DFT results

## AgK3Rb2O2Te (space group Pmm2), (100) plane strained biaxially by +3%
GGA-PBEsol results
volume: 32.2 Å³/atom

## BiNi3 (space group Fmmm)
HSE results
remark: doubtful: it relaxed to a cell whose proportions differ from the given one's by over 8%
volume: 13.4 Å³/atom

## fluorite CaF2, (110) plane strained biaxially by +1%
r²SCAN results
volume: 13.6 Å³/atom
measured: unstrained CaF2 (Fm-3m): volume = 13.50 Å³/atom (100 K, diffraction)

## RhV6Si (space group Pm-3)
PET-OMAD-S (machine-learned potential) results
volume: 12.8 Å³/atom